First-principles data

We ran PBEsol on Sr2NbTiO6 [P4/mmm, tetragonal] ((001) biaxial strain, ε = -1%) and found that its unit cell dimension a is 5.535 angstrom, its unit cell dimension c is 3.991 angstrom, its calculated density is 5.595 g/cm^3, its average nearest-neighbor distance is 2.121 angstrom, its minimum first-shell coordination distance d_min of Nb is 1.970 angstrom and its longest center-to-vertex distance in the Nb coordination polyhedron is 1.996 angstrom. We ran LDA on Rh2AgCu3 [Pm, monoclinic] (remark: doubtful: it includes the strain energy of another functional's geometry) and found that its heat of formation is 0.11 eV atom⁻¹. We ran MACE-MPA-0+D3(BJ) (machine-learned potential) on AlN [F-43m] (+2% biaxial strain in the (111) plane) (remark: without LO-TO splitting) and found that its maximum zone-center phonon frequency (no LO-TO splitting) is 621 cm⁻¹. Measurements on AlN (F-43m) find a highest zone-centre phonon of 646 cm⁻¹ (film, infrared spectroscopic ellipsometry). When Hg2TiMnO6 [P4/mmm, tetragonal] is calculated with PBE+U (remark: doubtful), the mean density of states in a window of roughly ±0.2 eV centred on E_F is 0.312 states/eV per atom and the near-E_F spin polarization is 18.20 %. We ran PBE on HfTi2Nb2N5 [R3m] (+1% uniaxial strain along [0001]) and found that its unit cell dimension a is 3.081 angstrom, its unit cell dimension c is 38.50 angstrom, its calculated density is 8.343 g/cm^3, its average nearest-neighbor distance is 2.184 angstrom, its minimum first-shell coordination distance d_min of Nb is 2.209 angstrom and its longest center-to-vertex distance in the Nb coordination polyhedron is 2.230 angstrom. We ran PBE on cubic tungsten carbide ((110) biaxial strain, ε = -0.5%) and found that its min. optical phonon freq. at Γ (imag. as negative) is 405.7 cm⁻¹. We ran PBE on TiCuAl2 [Imm2, orthorhombic] and found that its magnetic moment is 0.05 μB/atom. When SnSi3O8 [C2] is calculated with PBE, the CBM effective mass is 0.71 m₀. When SiGe [Pmma, orthorhombic] (-1.6% axial strain in the [001] direction) is calculated with PET-MAD-S 1.6 (machine-learned potential), the atomic volume is 21.3 Å³ per atom. When SiO2 [Cc] (-3.6% uniaxial strain along [010]) is calculated with PET-OMat-S (machine-learned potential), the ΔE vs. the undeformed cell is 3.504 meV per atom and the σ (uniaxial, tension positive) is -2.009 GPa. We ran PBE on Na4TeO5 [P-1, triclinic] (-3.6% biaxial (100) strain at constant perpendicular cell length) and found that its average in-plane normal stress (+ tensile, − compressive) is -6.146 GPa. We ran PBEsol on HgGa2S4 [I-4] (at 2 GPa) and found that its unit cell dimension a is 5.437 angstrom, its unit cell dimension c is 10.19 angstrom, its calculated density is 5.164 g/cm^3, its average nearest-neighbor distance is 2.325 angstrom and its average distance from the Ga site to its 4 nearest neighbors is 2.296 angstrom. As measured, HgGa2S4 (defect chalcopyrite, I-4) at ambient pressure has a = 5.507, c = 10.23 Å (298 K) and a density of 5 g/cm³. We ran PBEsol on OsNi2Si [Fm-3m, cubic] and found that its heat of formation is 0.08 eV atom⁻¹. We ran PET-OMat-S (machine-learned potential) on IrPtGeSi [Pm, monoclinic] ((010) biaxial strain, ε = -0.5%) and found that its ΔE vs. the undeformed cell is 0.463 meV per atom and its average in-plane normal stress (+ tensile, − compressive) is -0.999 GPa. We ran PBEsol on Al2CTe [R3m, rhombohedral] (-3% uniaxial deformation along [1-100], cell otherwise fixed) and found that its average nearest-neighbor distance is 2.126 angstrom, its minimum first-shell coordination distance d_min of Al is 1.928 angstrom and its longest center-to-vertex distance in the Al coordination polyhedron is 2.087 angstrom. When CsCl-type HfCo is calculated with LDA (remark: doubtful; without LO-TO splitting), the maximum zone-center phonon frequency (no LO-TO splitting) is 176 cm⁻¹. When silver sulfide bromide [R3, rhombohedral] is calculated with r2SCAN, the min. optical phonon freq. at Γ (imag. as negative) is 42.14 cm⁻¹. We ran revPBE+D3(BJ) on arsenic triselenide [C2/m, monoclinic] and found that its atomic volume is 22.0 Å³ per atom. Measurements on As2Se3 (C2/m) find a volume of 23.13 Å³/atom (diffraction). We ran PBE on CdHgSTe [P2, monoclinic] ((100) biaxial strain, ε = -1.5%) and found that its atomic volume is 27.8 Å³ per atom. We ran PBE+D3(BJ) on TaZrS4 [P-6m2, hexagonal] and found that its mean density of states in a window of roughly ±0.2 eV centred on E_F is 0.445 states/eV per atom. We ran PBE on OsPt2 [Immm, orthorhombic] and found that its min. optical phonon freq. at Γ (imag. as negative) is 99.27 cm⁻¹. We ran PBEsol on MgCdHgS3 [P3m1, trigonal] and found that its CBM effective mass is 0.10 m₀. We ran PBE on Ca2CdZnS4 [P4/mmm] and found that its B_0 is 63 GPa. When Ba2Sb [I4/mmm] (+3.6% shear strain between [110] and [001]) is calculated with r²SCAN+rVV10, the mean density of states in a window of roughly ±0.2 eV centred on E_F is 0.475 states/eV per atom.